Q: What does GW (G₀W₀@LDA) give for zinc-blende BeS (F-43m) (+1% uniaxial strain along [110])?
A: The calculated minimum vertical band gap is 7.268 eV.

Q: What does r²SCAN give for wurtzite ZnS (-1% biaxial strain in the (11-20) plane)?
A: The hole effective mass mh* harmonically averaged over directions is 0.453 mₑ.
As measured, unstrained ZnS (P63mc) has a hole mass of 0.49 m_e (in the basal plane, top).

Task: estimate the rSCAN result for F1 K1 (Fm-3m) (+1% biaxial strain in the (001) plane).
Answer: calculated band gap 6.78 eV
In the lab, unstrained F1 K1 (rock salt, Fm-3m) shows a band gap of 10.8 eV (mostly low-temperature values).

Task: estimate the r²SCAN+rVV10+SOC result for WAlN2 (P3m1).
Answer: electronic DOS in a window of about ±0.2 eV centered on the Fermi energy 0.636 states/eV per atom and Fermi velocity averaged over the Fermi surface 2.382 10⁵ m/s

Q: What does PET-OMAD-S (machine-learned potential) give for delafossite CuScO2 (R-3m)?
A: The lowest zone-center optical phonon frequency (negative if imaginary) is 116.3 1/cm.

Task: estimate the r²SCAN result for Na1 P1 Sr1 (P-62m).
Answer: calculated minimum vertical band gap 1.771 eV

Task: estimate the non-SCC DFTB (tight binding) result for wurtzite BN (at 3 GPa).
Answer: calculated minimum vertical band gap 8.916 eV
In the lab, BN (hexagonal (layered), P63/mmc) shows a smallest direct gap of 6.42 eV (film, 300 K, photocurrent excitation spectroscopy).

Q: What does PBEsol give for TiMoN2 (P-6m2) (remark: without LO-TO splitting)?
A: The highest optical phonon frequency at Γ is 620 1/cm.